{"compound": "GaBAs2", "space_group": "P-4m2", "system": "ε_[110] = -1.2%, uniaxial", "method": "PBE", "volume per atom [Å^3/atom]": 18.5}
{"compound": "KMgBi", "space_group": "P4/nmm", "method": "PBEsol", "volume per atom [Å^3/atom]": 33.0}
{"compound": "Lu", "space_group": "P63/mmc", "system": "at 1.5 GPa", "experiment": "Lu (P63/mmc) at ambient pressure: volume 29.50 Å³/atom (diffraction)", "method": "PBEsol", "volume per atom [Å^3/atom]": 26.8}
{"compound": "titanium disilicide", "space_group": "Fm-3m", "experiment": "TiSi2 (Fddd): volume 14.14 Å³/atom (diffraction)", "method": "LAK", "volume per atom [Å^3/atom]": 17.7}
{"compound": "B1 strontium selenide", "system": "ε_[001] = +1.5%, uniaxial", "experiment": "unstrained SrSe (Fm-3m): volume 30.23 Å³/atom (diffraction)", "method": "optB86b-vdW", "volume per atom [Å^3/atom]": 30.7}
{"compound": "TiMoN2", "space_group": "Imm2", "system": "(001) biaxial strain, ε = -2.4%", "method": "r2SCAN+rVV10", "volume per atom [Å^3/atom]": 9.4}
{"compound": "magnesium cyanamide", "space_group": "R-3m", "method": "optB88-vdW", "volume per atom [Å^3/atom]": 11.0}
{"compound": "zinc-blende AlP", "space_group": "F-43m", "system": "-1% biaxial strain in the (001) plane", "method": "GFN1-xTB (tight binding)", "volume per atom [Å^3/atom]": 21.3}